- CuPt-ordered In<sub>0.5</sub>Ga<sub>0.5</sub>P (R3m), +1.5% biaxial strain in the (0001) plane: MACE-MPA-0 (machine-learned potential) (remark: without LO-TO splitting) ω<sub>max</sub>(Γ) 338 cm⁻¹ [lab value: unstrained In0.5Ga0.5P (alloy, F-43m): highest zone-centre phonon 372 cm⁻¹ (infrared transmission)]
- LaNaO<sub>6</sub>Zr<sub>2</sub> (Imm2), +1% uniaxial strain along [010]: DFT (PBEsol) (remark: without LO-TO splitting) ω<sub>max</sub>(Γ) 779 cm⁻¹
- gray antimony (Sb), at 3 GPa: PET-OMat-S (machine-learned potential) (remark: without LO-TO splitting) ω<sub>max</sub>(Γ) 160 cm⁻¹ [lab value: Sb (A7 (Sb-I), R-3m) at ambient pressure: highest zone-centre phonon 149.8 cm⁻¹ (300 K, Raman spectroscopy)]
- Al2ScN3 (P3m1): r2SCAN meta-GGA (remark: without LO-TO splitting) ω<sub>max</sub>(Γ) 832 cm⁻¹
- ordered InP<sub>0.5</sub>As<sub>0.5</sub> (P-4m2): GFN1-xTB (tight binding) (remark: without LO-TO splitting) ω<sub>max</sub>(Γ) 337 cm⁻¹
- B20 CoSi (P2<sub>1</sub>3): DFT (PBEsol) (remark: without LO-TO splitting) ω<sub>max</sub>(Γ) 441 cm⁻¹ [lab value: highest zone-centre phonon 423.4 cm⁻¹ (B20 cubic, single crystal, 40 K, inelastic neutron scattering)]
- BiIn3O6 (R3): DFT-LDA (remark: without LO-TO splitting) ω<sub>max</sub>(Γ) 595 cm⁻¹
- ordered Zn<sub>0.5</sub>Hg<sub>0.5</sub>S (P3m1), on the lattice of CdHgS2: optB88-vdW (remark: without LO-TO splitting) ω<sub>max</sub>(Γ) 268 cm⁻¹
- GeHfO<sub>8</sub>Si<sub>2</sub> (I-4m2): DFT (PBE) (remark: without LO-TO splitting) ω<sub>max</sub>(Γ) 1024 cm⁻¹
- rock-salt BrNa, +3% uniaxial strain along [001], other dimensions held: DFT (PBE) (remark: without LO-TO splitting) ω<sub>max</sub>(Γ) 129 cm⁻¹ [lab value: BrNa (Fm-3m): highest zone-centre phonon 135 cm⁻¹ (film, far-infrared transmission)]
- N<sub>8</sub>Si<sub>3</sub>Zr<sub>3</sub> (Pm): PET-OMat-S (machine-learned potential) (remark: without LO-TO splitting) ω<sub>max</sub>(Γ) 925 cm⁻¹
- PbCdI4 (P3m1), +2.4% biaxial strain in the (0001) plane: DFT-LDA (remark: without LO-TO splitting) ω<sub>max</sub>(Γ) 136 cm⁻¹
- ordered Ge<sub>0.25</sub>Si<sub>0.75</sub> (C2), -4.5% biaxial strain in the (001) plane, other dimensions held: MACE-MPA-0 (machine-learned potential) (remark: without LO-TO splitting) ω<sub>max</sub>(Γ) 518 cm⁻¹ [lab value: Ge0.25Si0.75 (diamond-type random alloy, Fd-3m): highest zone-centre phonon 502 cm⁻¹ (film, 300 K, Raman scattering)]
- C15 CaPd<sub>2</sub>, at 4.5 GPa: r2SCAN meta-GGA (remark: without LO-TO splitting) ω<sub>max</sub>(Γ) 274 cm⁻¹
- In<sub>4</sub>N<sub>2</sub>PSb (Cm): PET-OMat-S (machine-learned potential) (remark: without LO-TO splitting) ω<sub>max</sub>(Γ) 472 cm⁻¹
- GeSi<sub>2</sub> (I-4m2): GFN1-xTB (tight binding) (remark: without LO-TO splitting) ω<sub>max</sub>(Γ) 433 cm⁻¹
- ordered ZnS<sub>0.75</sub>Se<sub>0.25</sub> (P3m1), at 3 GPa: DFT (PBEsol) (remark: without LO-TO splitting) ω<sub>max</sub>(Γ) 351 cm⁻¹
- AgLaOS (P4/nmm): DFT (PBE) (remark: without LO-TO splitting) ω<sub>max</sub>(Γ) 441 cm⁻¹
- tetragonal PtS, +2% biaxial strain in the (001) plane, other dimensions held: optB88-vdW (remark: without LO-TO splitting) ω<sub>max</sub>(Γ) 435 cm⁻¹
- matlockite-type BaClF: vdW-DF2 (remark: without LO-TO splitting) ω<sub>max</sub>(Γ) 283 cm⁻¹
- trigonal Te (P3121): PBE+D3 (remark: without LO-TO splitting) ω<sub>max</sub>(Γ) 128 cm⁻¹ [lab value: highest zone-centre phonon 140 cm⁻¹ (trigonal, 300 K, Raman scattering)]
- ordered InSe<sub>0.75</sub>S<sub>0.25</sub> (P3m1): MACE-MPA-0+D3(BJ) (machine-learned potential) (remark: without LO-TO splitting) ω<sub>max</sub>(Γ) 268 cm⁻¹
- N<sub>2</sub>TiW (P-6m2), at 4 GPa: r2SCAN meta-GGA (remark: without LO-TO splitting) ω<sub>max</sub>(Γ) 635 cm⁻¹
- HNa (Fm-3m), +2% biaxial strain in the (001) plane, other dimensions held: PBE+D3(BJ) (remark: doubtful; without LO-TO splitting) ω<sub>max</sub>(Γ) 625 cm⁻¹ [lab value: unstrained HNa (Fm-3m): highest zone-centre phonon 500.3 cm⁻¹ (powder, zone-centre TO phonon)]